Calculated properties

PBEsol run on Ti3FeIrGa3 [P-6] finished: V/N = 14.7 Å^3/atom
PBEsol run on CsCl3 [R-3m] finished: V/N = 31.0 Å^3/atom
SevenNet-l3i5 (machine-learned potential) run on HfSc3In4 [I4/mmm] finished: V/N = 22.4 Å^3/atom
r2SCAN run on InAlP2 [P-4m2], (100) plane strained biaxially by -1.5% finished: V/N = 22.6 Å^3/atom
HSE06+D3(BJ) run on ZrSn2Se4Te2 [P3m1], +1.5% biaxial strain in the (0001) plane finished: V/N = 26.3 Å^3/atom
HSE06 run on CdPbF6 [R-3] (remark: doubtful: it relaxed to a cell whose proportions differ from the given one's by over 8%) finished: V/N = 17.8 Å^3/atom
Tersoff (force field) run on 4H-germanium [P6_3/mmc] finished: V/N = 22.6 Å^3/atom [expt.: Ge (Fd-3m): volume 22.64 Å³/atom (298 K, diffraction)]
PBEsol run on BaAu3Si [I4mm] finished: V/N = 21.8 Å^3/atom
PBEsol run on ZnSiAsP [I212121] finished: V/N = 19.9 Å^3/atom
r2SCAN+SOC run on Hg2GeSnBi4 [I-4] finished: V/N = 37.2 Å^3/atom
TPSS run on CaScZnGa [F-43m] finished: V/N = 20.9 Å^3/atom
r2SCAN+rVV10 run on ZnIn2SnN4 [I-4] finished: V/N = 14.4 Å^3/atom
LDA run on PdCuAl2 [Fm-3m] finished: V/N = 13.2 Å^3/atom
MACE-MPA-0 (machine-learned potential) run on ZrAuCu [P-6m2] finished: V/N = 17.4 Å^3/atom
r2SCAN+rVV10 run on PtNiCu6 [P4/mmm] finished: V/N = 11.7 Å^3/atom
SevenNet-l3i5 (machine-learned potential) run on K2N3I [P4/mbm] finished: V/N = 25.0 Å^3/atom
r2SCAN+SOC run on ZrNiSi2 [P4/nmm] finished: V/N = 15.2 Å^3/atom
PBEsol run on CdY2Ag [Fm-3m] finished: V/N = 24.0 Å^3/atom
r2SCAN+rVV10 run on GaGeS [C2/m] finished: V/N = 22.1 Å^3/atom
r2SCAN run on ZrRuCuZn [Pmmm] finished: V/N = 15.0 Å^3/atom
N12-SX run on gallium arsenide finished: V/N = 23.1 Å^3/atom [expt.: volume 22.59 Å³/atom (diffraction)]
HSEsol+SOC run on MgCu2SnSe3Te [Cm] finished: V/N = 24.8 Å^3/atom
r2SCAN run on LaCoZnGa2 [I-4m2] finished: V/N = 18.9 Å^3/atom
MACE-MPA-0 (machine-learned potential) run on CrB-type nickel monoboride finished: V/N = 7.9 Å^3/atom [expt.: volume 8.02 Å³/atom (diffraction)]